At the PBEsol level, La3Zn3Si2Ge (space group R32) shows a formation enthalpy of -0.67 eV/atom.
At the vdW-DF-cx level, KNa5H4F2 (space group Cmmm) (remark: doubtful) shows an electron effective mass of 0.60 m_e.
According to r2SCAN, the yttrium lutetium sulfide YLu3S8 (space group P1) has a lowest optical-branch frequency at the BZ center (negative for an imaginary mode) of 66.73 1/cm, an average ε_∞ of 6.411 and a static refractive index n(0) averaged over directions of 2.532.
According to r2SCAN, intermetallic Ca2ReNi2 (space group C2/m) has a compression modulus of 83 GPa.
At the PBEsol level, Zr3Zn (space group Pmmm) shows a density of states within about 0.2 eV of the Fermi energy of 0.950 states/eV per atom, an arithmetic mean of the Voigt and Reuss shear moduli of 41.76 GPa, an E_Hill of 110.1 GPa, a direction-averaged Drude plasma frequency of 4.249 eV, a (ρλ)_avg over directions of 11.26 10⁻¹⁶ Ω m² and a Poisson's ratio ν_H in the Hill approximation of 0.318.
At the rVV10 level, the calcium aluminum sulfide CaAl2S4 (space group R-3m) ([1-100], [0001] shear strain component = +3%) (remark: without LO-TO splitting) shows a highest optical phonon frequency at Γ of 567 1/cm.
According to PET-OMat-S (machine-learned potential), the lanthanum tungsten nitride LaWN2 (space group P4/mmm) has an arithmetic mean of the Voigt and Reuss shear moduli of 119.9 GPa, an E_Hill of 290.9 GPa, a C11 of 535.6 GPa, a C12 of 105.5 GPa, a C13 of 89.17 GPa and a C33 of 153.0 GPa.
According to HISS, α-Ti (space group P63/mmc) (+1% uniaxial strain along [0001]) has an average volume per atom of 17.2 Å^3/atom. In the lab, unstrained Ti (P63/mmc) shows a volume of 17.64 Å³/atom (diffraction).
At the r2SCAN level, the zirconium ruthenium silicide Zr2RuSi2 (space group Immm) ([001] axis strained uniaxially by +1%) shows a density of states within about 0.2 eV of the Fermi energy of 0.518 states/eV per atom, an energy relative to the unstrained structure of 1.493 meV per atom and a uniaxial stress (tension positive) of 2.814 GPa.
At the r2SCAN level, Cs2TeICl5 (space group I4mm) shows a formation enthalpy of -1.44 eV/atom.
According to PET-MAD-S 1.6 (machine-learned potential), intermetallic Cs2CaMgBi2 (space group P-4m2) has a lowest optical-branch frequency at the BZ center (negative for an imaginary mode) of 44.44 1/cm, a mean κ_lat (T = 300 K) of 1.619 W m-1 K-1, an in-plane (⊥ c) lattice thermal conductivity at 300 K of 1.954 W m-1 K-1, a lattice thermal conductivity in the c direction at 300 K of 0.949 W m-1 K-1 and a Tr(κ_L)/3 at 300 K with zero isotopic mass variance of 1.629 W m-1 K-1.
At the PET-OMAD-S+D3(BJ) (machine-learned potential) level, AlBrI2 (space group P-1) shows a lowest optical-branch frequency at the BZ center (negative for an imaginary mode) of 27.86 1/cm.
At the PBEsol level, the sodium actinium lutetium selenide Na2AcLuSe4 (space group P2/m) shows a compression modulus of 37 GPa.
At the HSE06 level, the cesium potassium gold phosphide CsKAuP (space group Ama2) shows an electron effective mass of 0.58 m_e.
At the LDA level, InGa2N2As (space group P3m1) ((10-10) biaxial strain, ε = +1.2%) shows a density of states within about 0.2 eV of the Fermi energy of 0.103 states/eV per atom.
According to r2SCAN, the lithium magnesium phosphide LiMgP (space group P6_3mc) has a calculated smallest direct gap of 2.741 eV.
At the PBEsol+D3(BJ) level, MgZn5S4Se2 (space group P3m1) ((0001) biaxial strain, ε = +2%) shows an energy relative to the unstrained structure of 6.898 meV per atom and a direction-averaged in-plane stress σ_ip (positive for tension) of 2.660 GPa.
At the PBEsol level, the cesium potassium phosphide CsK2P (space group Fm-3m) (using the RbK2P cell parameters) shows a static relative permittivity of 21.0.
At the PBEsol level, ThCr2Si2-type BaZn2P2 shows a density of states within about 0.2 eV of the Fermi energy of 0.051 states/eV per atom.
According to PBEsol, VCu (space group P21/m) has a lattice parameter a of 2.400 Å, a b-axis length of 4.207 Å, a c lattice constant of 4.792 Å, a mass per unit volume of 7.880 g/cm^3, a mean NN distance of 2.400 Å and a conventional unit-cell parameter β of 94.17 °.
According to optPBE-vdW, intermetallic Rh3PdGa2 (space group P2/m) has a calculated bandgap of 0.00 eV.
According to r2SCAN+rVV10, the titanium lead oxide TiPb2O6 (space group P-31m) has an electron effective mass of 0.29 m_e.
At the MS0 level, Heusler NbRu2Al ((001) biaxial strain, ε = +1%) shows an average volume per atom of 14.7 Å^3/atom. When unstrained NbRu2Al (Fm-3m) is measured, the volume is 14.43 Å³/atom (diffraction).
According to PBEsol, the barium silver nitride Ba2AgN (space group R3m) has a C33 of 68.51 GPa, a C44 of 17.84 GPa, a Poisson's ratio ν_H in the Hill approximation of 0.326, a longitudinal wave velocity of the polycrystalline aggregate of 2.940 km s⁻¹, a polycrystalline transverse sound velocity of 1.495 km s⁻¹ and a θ_D^el of 165.3 K.